DFT results

At the PET-OMat-S (machine-learned potential) level, RhCuAs [F-43m, cubic] shows an atomic volume of 16 Å³ per atom.
According to HSE06, ordered BaAs$_{2.25}$P$_{0.75}$ [P1, triclinic] has an atomic volume of 28 Å³ per atom.
At the SCAN+rVV10 level, Sr$_2$CdB$_2$O$_6$ [C2/m, monoclinic] shows an atomic volume of 12 Å³ per atom.
At the AM05 level, CdCu [P4/mmm, tetragonal] shows an atomic volume of 15 Å³ per atom.
At the HSE03 level, platinum diantimonide (PtSb$_2$) [Fm-3m, cubic] shows an atomic volume of 24 Å³ per atom. When PtSb2 (Pa-3) is measured, the volume is 22.28 Å³/atom (diffraction).
At the rMS-RPBEl level, InAl$_2$NAs$_2$ [P3m1, trigonal] (-0.5% biaxial strain in the (0001) plane) shows an atomic volume of 21 Å³ per atom.
At the r²SCAN level, gallium(III) phosphide (GaP) [P4$_2$/mnm, tetragonal] shows an atomic volume of 21 Å³ per atom. As measured, GaP (F-43m) has a volume of 20.24 Å³/atom (diffraction).
At the r²SCAN level, LuTa$_2$Ge$_2$ [I4/mmm, tetragonal] shows an atomic volume of 19 Å³ per atom.
According to PBEsol, CoNiAgIr [Pmm2, orthorhombic] has an atomic volume of 13 Å³ per atom.
At the PET-MAD-S 1.6 (machine-learned potential) level, PbSnSSe [R-3m, rhombohedral] (-3% biaxial strain in the (0001) plane) shows an atomic volume of 26 Å³ per atom.
At the SevenNet-l3i5 (machine-learned potential) level, barium hexafluoroiridate(IV) (BaIrF$_6$) [R-3m, rhombohedral] shows an atomic volume of 16 Å³ per atom. In the lab, BaIrF6 (R-3) shows a volume of 14.38 Å³/atom (293 K, diffraction).
At the PET-OMat-S (machine-learned potential) level, rocksalt gallium(III) nitride [Fm-3m, cubic] shows an atomic volume of 10 Å³ per atom. Experiment gives GaN (P63mc) a volume of 11.52 Å³/atom (diffraction).
According to r²SCAN, CaLaAgSeTe$_2$ [Cmcm, orthorhombic] has an atomic volume of 30 Å³ per atom.
At the AM05 level, Co2TiSi2 [I4/mmm] shows an atomic volume of 12 Å³ per atom.
According to HSE06, ordered AlSb$_{0.75}$As$_{0.25}$ [R-3m, rhombohedral] (at 1.5 GPa) has an atomic volume of 21 Å³ per atom.
According to PET-OMat-S (machine-learned potential), ordered Sn$_{0.75}$Ge$_{0.25}$O$_2$ [Immm, orthorhombic] has an atomic volume of 12 Å³ per atom.